Calculated properties

Formula; Space group; System; Method; Remark; Result; experiment
AlPO4; I-4; -; MACE-MPA-0 (machine-learned potential); -; lowest optical phonon at the zone centre (negative if imaginary) 106.6 cm⁻¹; -
HfRh3; Pm-3m; -3.6% biaxial strain in the (001) plane; AM05; -; volume 14.1 Å³ per atom; unstrained HfRh3 (Pm-3m): volume 14.96 Å³/atom (diffraction)
ordered Ge0.5Si0.5O2; Pc; +1.5% uniaxial strain along [010]; HSE06@PBE; -; computed smallest direct gap 6.191 eV; -
K2Ca2AsBi; P4mm; -; PBE0@PBE; -; computed smallest direct gap 2.148 eV; -
Ba3SrO4; Pm-3m; +1.5% uniaxial strain along [001]; PBE; -; computed band gap 2.18 eV; -
rutile NbO2; -; -; PBE; -; energy of formation -2.51 eV per atom; formation enthalpy -797 kJ/mol, or -2.75 eV/atom (rutile type)
Sn3C2Ge; P3m1; -; r2SCAN; -; density of states within about 0.4 eV of the Fermi level 0.148 states/eV per atom; -
Ca2Cu; Pnma; +2.4% uniaxial strain along [100]; PBEsol; -; volume 29.4 Å³ per atom; -
RuCrCN; P6_3mc; at 5 GPa; r2SCAN; -; change in volume -1.713 %; -
ZnCdCuO3; P4mm; -; rev-vdW-DF2; -; volume 13.0 Å³ per atom; -
ordered Cd0.5Zn0.5O; R-3m; -; RPBE; -; volume 12.1 Å³ per atom; -
GaS; -; two-dimensional structure; PBE; -; electron affinity 3.82 eV; -
NbSnTe4; P3m1; -; LAK; doubtful: it includes the strain energy of another functional's geometry; energy of formation -0.07 eV per atom; -
ordered AlP0.375As0.625; P2; -; GFN1-xTB (tight binding); -; elastic Debye temperature 374.2 K; -
cubic perovskite BaTiO3; -; -; vdW-DF-C09; -; mean electron mass 0.56 electron masses; BaTiO3 (P4mm): electron mass 6.5 m_e
CdGeBr6; -; two-dimensional structure; HSE06@PBE; -; computed band gap 2.62 eV; -
ordered Sn0.5Si0.5O2; Cmmm; +1.5% biaxial strain in the (010) plane, other dimensions held; PBEsol; without LO-TO splitting; top optical phonon 794 cm⁻¹; -
HgLi3; I4/mmm; -; r2SCAN; -; volume 16.9 Å³ per atom; HgLi3 (Fm-3m): volume 17.65 Å³/atom (diffraction)
GeSi2N4; P2_1/m; -1.6% biaxial strain in the (001) plane; GFN1-xTB (tight binding); -; "hole mass (harmonic mean over directions) 2.207 m_e; energy relative to the unstrained cell 5.869 meV/atom; mean in-plane stress, positive in tension -5.023 GPa"; -
ordered Hf0.25Zr0.75O2; Amm2; +1.5% biaxial strain in the (010) plane; PBEsol; -; "longest distance from Zr to its first shell of neighbours 2.089 Å; strain normal to the (010) plane -1.150 %"; -
wurtzite ZnO; -; -; LDA; -; computed smallest direct gap 0.701 eV; band gap 3.37 eV (wurtzite, bulk)
Y4AlN5; R-3m; -; MACE-MPA-0 (machine-learned potential); -; lowest optical phonon at the zone centre (negative if imaginary) 74.93 cm⁻¹; -
Sr4V6WO16; I-43m; -; PBE+U; -; lattice constant a 10.18 Å; -
MgS; F-43m; -; PBE; -; "Poisson's ratio (Hill average) 0.342; longitudinal speed of sound in a polycrystal 6.363 km/s; transverse speed of sound in a polycrystal 3.120 km/s; elastic Debye temperature 366.5 K"; -
CuAl3; C2/m; +2.4% uniaxial strain along [100], other dimensions held; PBEsol; without LO-TO splitting; top optical phonon 341 cm⁻¹; -
WN2; Fd-3m; +1.5% uniaxial strain along [001]; PBE; -; computed smallest direct gap 0.686 eV; -
PbBeS2; I4/mcm; -; PET-OMat-S (machine-learned potential); without LO-TO splitting; top optical phonon 477 cm⁻¹; -
Ge5Si2C; P3m1; +3% uniaxial strain along [11-20], other dimensions held; PBEsol; -; "energy relative to the unstrained cell 7.827 meV/atom; uniaxial stress, positive in tension 4.350 GPa"; -
ZnCdIn4Se8; C2; -0.5% uniaxial strain along [001]; PBEsol; -; mean electron mass 0.10 electron masses; -
ordered Sc0.5In0.5N; R-3m; -0.75% uniaxial strain along [0001]; PBEsol; -; "lowest optical phonon at the zone centre (negative if imaginary) 136.7 cm⁻¹; mean electronic relative permittivity 9.089"; -
ScTaO4; P-4m2; on the lattice of VTaO4; PBEsol; -; mean electron mass 0.62 electron masses; -
PtNi3; Cmmm; +1.5% shear strain between [010] and [100]; PBEsol; -; computed band gap 0.00 eV; -